Calculated properties

Sr4BiPO (space group I4mm) was studied in r2SCAN shifted to the HSE06 gap + SOC, where its static refractive index n(0) equals 2.70, its ion-clamped dielectric constant equals 7.28, its index of refraction at 589 nm equals 3.12, its optical birefringence (λ → ∞) equals 0.079, its birefringence at 589 nm equals 0.010 and its threshold energy for direct absorption of 1 per micrometer equals 1.36 eV. SrNbO2N (space group P42/mcm) was studied in DFT-HSE06, where its calculated E_gap equals 1.35 eV. In the lab, SrNbO2N (alloy, I4/mcm) shows a band gap of 1.9 eV (optical absorption edge). CsHgNbCl6 (space group P312) was studied in r2SCAN+rVV10, where its in-plane (ab) electron effective mass equals 15 m₀ and its c-axis electron effective mass equals 3.2 m₀. Within DFT-r2SCAN, La2IrCu3Sn4 (space group P-4m2) is found to have an interband ε_2 at 3 eV of 11 and an interband ε_2 at 5 eV of 8.6. Be3(PO4)2 (space group C2/c) was studied in DFT-r2SCAN, where its valence-band separation E_v1 − E_v2 equals 0.00 eV. Within DFT-r2SCAN, Zn3MnCr8Se16 (space group R3m) is found to have a nearest-neighbour Zn–Se distance of 2.45 Å, a nearest-neighbour Mn–Se distance of 2.49 Å and a nearest-neighbour Cr–Se distance of 2.54 Å. Within DFT-r2SCAN, MgCoAl3 (space group Pnma) is found to have a real dielectric function ε_1(633 nm) of -1.5 and an ε_2 at 633 nm of 23. Within DFT-r2SCAN, HfTiZn4 (space group Pmmm) is found to have an atomic volume of 15.8 Å^3/atom.